When AuSTeY in R-3m is calculated with r2SCAN+D3(BJ), the crystallographic density Dx is 7.002 g cm⁻³, the average nearest-neighbour interatomic distance is 2.698 Å, the lattice parameter a is 4.487 Å and the average Y-site bond length (4 nearest neighbors) is 2.763 Å.

When diarsenic pentoxide in C2/c is calculated with r²SCAN, the crystallographic density Dx is 4.839 g cm⁻³, the average nearest-neighbour interatomic distance is 1.758 Å, the lattice parameter a is 12.10 Å, the b lattice parameter is 5.393 Å, the lattice constant c is 5.166 Å and the β (conventional cell) is 110.6 degrees. When As2O5 (amorphous) is measured, the density is 4.32 g/cm³ (298 K).

We ran r²SCAN on HfZrB2 in P4/mmm and found that its crystallographic density Dx is 8.393 g cm⁻³, its average nearest-neighbour interatomic distance is 2.433 Å, its lattice parameter a is 3.440 Å, its lattice constant c is 4.869 Å and its average B-site bond length (6 nearest neighbors) is 2.433 Å.

We ran r²SCAN on CoGe8MnPd2 in I4mm (remark: not the ground state) and found that its crystallographic density Dx is 7.674 g cm⁻³, its average nearest-neighbour interatomic distance is 2.518 Å, its lattice parameter a is 5.005 Å, its lattice constant c is 15.68 Å and its average Ge-site bond length (12 nearest neighbors) is 2.960 Å.

We ran GGA-PBEsol on PbS3V in Cmc2_1 and found that its crystallographic density Dx is 5.237 g cm⁻³, its average nearest-neighbour interatomic distance is 2.351 Å, its lattice parameter a is 6.409 Å, its b lattice parameter is 12.39 Å, its lattice constant c is 5.657 Å and its average Pb-site bond length (12 nearest neighbors) is 3.418 Å.

We ran HSE on double perovskite Ba2LuO6Ru (started as P-1) (remark: not the ground state) and found that its crystallographic density Dx is 7.566 g cm⁻³, its average nearest-neighbour interatomic distance is 2.168 Å, its lattice parameter a is 8.280 Å and its minimum distance from Ru to any other atom is 1.947 Å. Experimentally, it has a = 8.272 Å (diffraction).

When InNi2 in Fd-3m is calculated with r²SCAN, the crystallographic density Dx is 9.454 g cm⁻³, the average nearest-neighbour interatomic distance is 2.574 Å, the lattice parameter a is 6.885 Å and the minimum distance from Ni to any other atom is 2.434 Å.

We ran GGA-PBEsol on B2 CoFe in Pm-3m (+0.8% uniaxial strain along [001]) and found that its crystallographic density Dx is 8.674 g cm⁻³, its average nearest-neighbour interatomic distance is 2.426 Å, its shortest Co nearest-neighbour distance is 2.426 Å, its d_max from Co to its first coordination shell is 2.426 Å and its mean ε_trans is -0.320 %. In the lab, unstrained CoFe (wairauite, Pm-3m) shows a density of 8.2 g/cm³.

We ran r²SCAN on Sn4Zr5 in P6_3/mcm and found that its crystallographic density Dx is 7.691 g cm⁻³, its average nearest-neighbour interatomic distance is 2.923 Å, its lattice parameter a is 8.829 Å, its lattice constant c is 5.955 Å and its Sn-site bond distance averaged over the first neighbor shell is 3.044 Å. Experimentally, Sn4Zr5 (P63/mcm) has a = 8.765 Å (hexagonal Ti5Ga4-like filled Mn5Si3 type (Ti5Si4 type in paper), powder XRD).

When Fe3In in P6_3/mmc is calculated with r²SCAN, the crystallographic density Dx is 8.300 g cm⁻³, the average nearest-neighbour interatomic distance is 2.536 Å, the lattice parameter a is 5.496 Å, the lattice constant c is 4.319 Å and the average In-site bond length (12 nearest neighbors) is 2.766 Å.

We ran r2SCAN+D3(BJ) on Pt3S5Se5Sn2 in P3m1 and found that its crystallographic density Dx is 6.989 g cm⁻³, its average nearest-neighbour interatomic distance is 2.517 Å, its lattice parameter a is 3.675 Å, its lattice constant c is 27.98 Å and its average Sn-site bond length (6 nearest neighbors) is 2.599 Å.

We ran r²SCAN on Pb5STe5Zn in P3m1 and found that its crystallographic density Dx is 6.028 g cm⁻³, its average nearest-neighbour interatomic distance is 2.903 Å, its lattice parameter a is 4.372 Å, its lattice constant c is 29.48 Å and its average Pb-site bond length (4 nearest neighbors) is 3.138 Å.

When Ag9Li in Pmmm is calculated with r²SCAN, the crystallographic density Dx is 9.516 g cm⁻³, the average nearest-neighbour interatomic distance is 2.861 Å and the average Li-site bond length (12 nearest neighbors) is 2.864 Å.

When Ru2S7Sr3 in I4/mmm is calculated with r²SCAN, the crystallographic density Dx is 4.418 g cm⁻³, the average nearest-neighbour interatomic distance is 2.550 Å, the lattice parameter a is 4.481 Å, the lattice constant c is 25.80 Å and the S-site bond distance averaged over the first neighbor shell is 2.414 Å.

We ran r²SCAN on TiTaO4 in Cmc21 and found that its crystallographic density Dx is 6.531 g cm⁻³, its average nearest-neighbour interatomic distance is 1.921 Å, its lattice parameter a is 3.688 Å, its b lattice parameter is 15.78 Å, its lattice constant c is 5.118 Å and its average Ti-site bond length (9 nearest neighbors) is 2.435 Å.

We ran GGA-PBEsol on CdHgSe3Zn in Imm2 and found that its crystallographic density Dx is 6.447 g cm⁻³, its average nearest-neighbour interatomic distance is 2.551 Å, its lattice parameter a is 4.193 Å, its b lattice parameter is 4.199 Å, its lattice constant c is 18.00 Å and its average Hg-site bond length (4 nearest neighbors) is 2.647 Å.